Calculated properties

At the DFT-PBE level, Zn₂Cu₃O₅ (R-3m) shows a formation energy from the elements of -0.7 eV atom⁻¹.
According to DFT-PBE, NiAu2InSn (P3m1) (at 1.5 GPa) has a mean atomic volume of 20 A^3/atom.
According to RPBE, ordered MgTe₀.₂₅Se₀.₇₅ (R3m) ((0001) biaxial strain, ε = -2%) has a mean atomic volume of 29 A^3/atom.
At the DFT-PBE level, ordered MoReS₃.₅Se₀.₅ (P3m1) shows a density of states within about 0.4 eV of the Fermi energy of 0.396 states/eV per atom.
At the DFT-r2SCAN level, Al₃P₂As (P3m1) shows a C13 of 42.66 GPa, a C33 of 170.8 GPa and a C44 of 43.48 GPa.
According to DFT-PBEsol, Li4MoCrO8 (Amm2) (-0.8% uniaxial strain along [010]) has a hole effective mass (harmonic mean over directions) of 2.699 m₀, an E_strained − E_unstrained of 0.257 meV atom⁻¹ and a uniaxial stress (tension positive) of -0.603 GPa.
According to DFT-PBE, NiPdGe (P6₃/mmc) has a mean atomic volume of 14 A^3/atom.
According to r2SCAN+rVV10, SnMoCl4 (P2/m) has a net magnetic moment μ of 0.4 μB per atom.
At the DFT-PBE level, rhombohedral perovskite potassium niobium oxide (uniaxially strained by +1% along [11-20]) shows an electron effective mass m* of 0.62 m₀.
At the SevenNet-l3i5 (machine-learned potential) level, YScN₂ (P4/mmm) (lattice parameters set to ScInN₂ values) shows a lowest zone-centre optic mode frequency (negative when imaginary) of 166.0 cm-1.
At the MACE-MPA-0 (machine-learned potential) level, ordered In₀.₅Al₀.₂₅Ga₀.₂₅Sb₀.₅As₀.₅ (Fmm2) shows a mean atomic volume of 30 A^3/atom.
According to GLLB-SC, ordered Mg₀.₅Hg₀.₅Se (P3m1) has a calculated minimum vertical band gap of 1.097 eV.
At the PBE+D3(BJ) level, copper(I) gallium oxide (R3m) ((10-10) biaxial strain, ε = -1.2%) shows a calculated band-gap energy of 0.0 eV. In experiments on unstrained CuGaO2 (Pna21), the band gap is 1.47 eV (powder, diffuse reflectance absorption edge).
According to DFT-PBE, Ge2ZrTiO8 (P-42m) has a density of 5.373 g/cc, an average distance from each atom to its closest neighbor of 1.883 angstrom, a unit-cell parameter a of 4.799 angstrom, a lattice parameter c of 5.534 angstrom and a ⟨d⟩ from the Ge site to its 8 NNs of 2.204 angstrom.
At the MACE-MPA-0 (machine-learned potential) level, BiAlSc₂O₆ (R3) shows a mean atomic volume of 12 A^3/atom.
At the DFT-PBE level, ordered FeS₀.₅Se₀.₅ (P4mm) (remark: doubtful) shows a density of states within about 0.2 eV of the Fermi energy of 0.626 states/eV per atom and a mean carrier speed at the Fermi energy of 2.757 10⁵ m/s.